First-principles data

When unstrained HgCu2GeS4 (I-42m) is measured, the volume is 19.84 Å³/atom (diffraction). DFT-HSE06 predicts that stannite HgCu2GeS4 [No. 121] ((110) biaxial strain, ε = +1%) has a V/N of 20.4 Å³/atom.

DFT-r2SCAN gives SrCa2S3 [P-3m1] an orientationally averaged effective hole mass (harmonic average) of 0.537 mₑ, a Hill-averaged shear modulus GH of 39.82 GPa, a VRH-averaged elastic modulus E of 97.23 GPa, an elastic constant C11 of 107.8 GPa and an elastic constant C12 of 29.64 GPa.

PET-OMAD-S (machine-learned potential) predicts that AlGa2PSb2 [No. 44] (remark: without LO-TO splitting) has a top zone-centre optical mode of 377 cm⁻¹.

DFT-HSE06 predicts that GaPt2Zr2Sb [No. 122] (at 1 GPa) has a V/N of 20.4 Å³/atom.

DFT-r2SCAN gives B3PAsSb [No. 156] (remark: without LO-TO splitting) a top zone-centre optical mode of 760 cm⁻¹.

DFT (LDA) gives Al2Ru [No. 139] (-2.25% uniaxial strain parallel to [110]) a lowest optical phonon frequency at Γ (imaginary shown as negative) of 257.9 cm⁻¹.

DFT-r2SCAN gives zinc silicon nitride [No. 122] ((110) biaxial strain, ε = -1%) an a-axis lattice constant of 4.433 Å, a lattice constant c of 8.216 Å, a calculated density of 4.999 g/cc, a mean nearest-neighbour distance of 1.808 Å, a minimum distance from Si to its nearest neighbors of 1.737 Å and a longest Si bond length in the first coordination shell of 1.742 Å.

DFT-PBEsol gives Rh2RuSc3 [No. 164] a V/N of 16.0 Å³/atom.

DFT-HSE06 predicts that Zr2PdAl3 [R-3m] (+3% uniaxial strain along [1-100], other dimensions held) (remark: without LO-TO splitting) has a top zone-centre optical mode of 424 cm⁻¹.

DFT-HSE06 gives CoGdSi3 [No. 42] a density of states within about 0.4 eV of the Fermi energy of 0.235 states/eV per atom, a spin polarization near the Fermi level of 2.79 % and a maximum local spin moment of 7.071 μ_B.

DFT-PBEsol predicts that PbBaF4 [No. 123] has an electron effective mass of 0.52 mₑ.

HSE12s gives Au5La [No. 216] a V/N of 20.5 Å³/atom.

DFT-PBEsol gives CaAuPtGe2 [I-4m2] (remark: without LO-TO splitting) a top zone-centre optical mode of 249 cm⁻¹.

r²SCAN+SOC gives SnInSc4C2 [No. 187] a density of states within about 0.2 eV of the Fermi energy of 0.309 states/eV per atom.

DFT-r2SCAN gives CaCd2Ag2 [I4/mmm] a formation energy per atom of -0.16 eV atom⁻¹.

HISS gives Ba2BiSbO6 [R-3] a calculated Eg of 3.56 eV.